With HSE06 hybrid DFT, we obtain for NaHgAuS$_2$ in #49 a calculated least direct gap of 2.81 eV, a calculated band gap with spin-orbit coupling of 2.52 eV and a calculated least direct gap with spin-orbit coupling of 2.78 eV.

Calculations on Ag$_4$AuIn in #12 with r2SCAN meta-GGA yield a formation energy of -0.08 eV/atom.

Calculations on Sc$_6$AuIn$_5$ in #65 with r2SCAN meta-GGA (remark: metallic, and in good metals electrons carry most of the heat) yield a bulk over shear modulus of 2.01, a longitudinal sound speed of 4.40 km/s, a transverse sound speed of 2.40 km/s, a mean sound speed of 2.68 km/s, a Debye temperature of 286 K and a minimum lattice thermal conductivity of 0.66 W/(m K).

Calculations on SrIrP in #198 with r2SCAN meta-GGA yield an interband ε2 (0.5 eV) of 21, an interband ε2 (0.75 eV) of 18, an interband ε2 (1 eV) of 26, an interband ε2 (1.25 eV) of 25, an interband ε2 (1.5 eV) of 17 and an interband ε2 (2 eV) of 13.

With r²SCAN+U, we obtain for Cs$_2$BaNpF$_8$ in #119 a magnetisation of 0.14 T.

With r2SCAN meta-GGA, we obtain for potassium hexafluorobismuthate in #132 an energy above hull of 5 meV/atom, a cohesive energy of 3.43 eV/atom, a density of 4.28 g/cm³ and a formation energy with spin-orbit coupling of -2.316 eV/atom.

With r2SCAN meta-GGA, we obtain for NaTl$_3$Cr$_2$O$_8$ in #164 a formation energy of -1.68 eV/atom.

With r2SCAN meta-GGA, we obtain for Y$_5$Mg$_4$Hf in #123 a volume of 27.6 Å³/atom.

Calculations on CaLa2O4 in Pnma with r2SCAN meta-GGA yield a density of 5.71 g/cm³.

Calculations on La$_2$Pd$_2$Pt$_5$Sb in #127 with r2SCAN meta-GGA yield a reflectance (450 nm) of 50 %, a reflectance (550 nm) of 57 %, a reflectance (633 nm) of 57 % and a reflectance (650 nm) of 57 %.

With r²SCAN+U, we obtain for NiAlAtO$_6$ in #102 a hole mass (in the ab plane) of 13 m_e and a hole mass (along c) of 7.6 m_e.

Calculations on LaTi$_2$Pt$_2$ in #139 with r2SCAN meta-GGA yield an elastic constant (C11) of 203 GPa, an elastic constant (C12) of 91.2 GPa, an elastic constant (C13) of 100 GPa, an elastic constant (C33) of 163 GPa, an elastic constant (C44) of 31.7 GPa and an elastic constant (C66) of 44.8 GPa.

With r2SCAN meta-GGA, we obtain for Y$_6$SnP$_2$S$_3$ in #12 a states at Fermi level with spin-orbit coupling of 0.29 per eV per atom.

Calculations on Fe$_6$IrGe in #166 with r2SCAN meta-GGA yield a wavelength (dip in reflectance) of 400 nm and a reflectance (dip in reflectance) of 46 %.

With r2SCAN meta-GGA, we obtain for Ca5Rh2Ag in I4/mcm a bulk modulus of 36 GPa.

With r²SCAN+U, we obtain for Ba$_2$YWO$_6$ in #84 an electrons per atom (filled shells, O 2p) of 5.0 and a band centre from the valence band top (filled shells, O 2p) of -4.12 eV.

With r2SCAN meta-GGA, we obtain for Sc$_3$HfNi$_2$ in #26 a volume of 18.4 Å³/atom.

With r²SCAN + spin-orbit coupling, we obtain for CsLu(SeO$_4$)$_2$ in #147 a valence spin splitting of 0.00 meV, a valence spin splitting coefficient α of 0.00 eV Å, a conduction spin splitting of 0.00 meV and a conduction spin splitting coefficient α of 0.00 eV Å.

Calculations on K5AsS4Br2 in Amm2 with r²SCAN+rVV10 yield a field gradient Vzz (As) of 1.36 ×10²¹ V/m², a field gradient's asymmetry (As) of 0.23, a quadrupole coupling size (As) of 10.2 MHz, a highest NQR line (As) of 5.16 MHz, a field gradient Vzz (Br) of -5.43 ×10²¹ V/m² and a field gradient's asymmetry (Br) of 0.06.

With r²SCAN+rVV10, we obtain for BiSbP in #2 a volume of 28.7 Å³/atom.

Calculations on Fe2Ni in Cmcm with r2SCAN meta-GGA (remark: metallic, and in good metals electrons carry most of the heat) yield a bulk over shear modulus of 2.79, a longitudinal sound speed of 5.79 km/s, a transverse sound speed of 2.85 km/s, a mean sound speed of 3.20 km/s, a Debye temperature of 421 K and a minimum lattice thermal conductivity of 1.2 W/(m K). When Fe2Ni (alloy, Fm-3m) is measured, the Debye temperature is 372.7 K (from elastic constants, from ultrasonic elastic constants at 298 K).

Calculations on La$_2$Sc$_2$Si$_2$O in #139 with r2SCAN meta-GGA yield a bulk modulus of 82 GPa.

With r2SCAN meta-GGA, we obtain for LiGdNiSn in #216 a largest spin moment within a sphere of 7.09 μB.

With r²SCAN+U+rVV10, we obtain for KAg$_2$MoCl$_8$ in #2 a states at the Fermi level per eV per atom of its element (Ag 4d) of 0.23, a states at the Fermi level per eV per atom of its element (Mo 4d) of 0.038 and a states at the Fermi level per eV per atom of its element (Cl 3p) of 0.094.

With r2SCAN meta-GGA, we obtain for Mo$_3$Al$_4$Si$_2$ in #5 a mean Bader basin volume (Mo) of 21.2 Å³, a mean Bader basin volume (Al) of 8.1 Å³ and a mean Bader basin volume (Si) of 17.1 Å³.

Calculations on ordered AgGa$_{0.75}$Al$_{0.25}$ in #12 with r2SCAN meta-GGA yield an electrons per atom (filled shells, Ag 4d) of 9.8, a band centre from the Fermi level (filled shells, Ag 4d) of -5.44 eV, an electrons per atom (filled shells, Ga 4s) of 1.3, a band centre from the Fermi level (filled shells, Ga 4s) of -6.09 eV, an electrons per atom (filled shells, Ga 4p) of 2.3 and a band centre from the Fermi level (filled shells, Ga 4p) of -3.93 eV.

With r2SCAN meta-GGA, we obtain for Zr$_3$Ir$_7$Si$_4$ in #12 a states at the Fermi level per eV per atom of its element (Zr 4d) of 0.53, a states at the Fermi level per eV per atom of its element (Ir 5d) of 0.35 and a states at the Fermi level per eV per atom of its element (Si 3p) of 0.16.

Calculations on BaMgRhIn3 in Pmma with r2SCAN meta-GGA yield a bulk modulus of 47 GPa.

With HSE06 hybrid DFT, we obtain for CePuBr$_6$ in #12 a calculated least direct gap of 3.42 eV.

Calculations on LuCu$_2$ in #74 with r2SCAN meta-GGA yield a unscreened plasma energy of free electrons of 5.03 eV, a least unscreened plasma energy over polarisations of 4.20 eV, a lowest plasmon of 6.19 eV, a plasmonic quality −ε1/ε2 at 633 nm of 1.1, a sunlight absorbed by an opaque piece of 30 % and a daylight through a 10 nm film of 37 %.

With r2SCAN meta-GGA, we obtain for Fe$_2$TiSi in #225 an energy above hull of 0.0 meV/atom, a cohesive energy of 5.20 eV/atom and a density of 6.93 g/cm³.

Calculations on indium monoselenide in #12 with r²SCAN+rVV10 yield a nearest neighbours (In–Se) of 2.65 Å.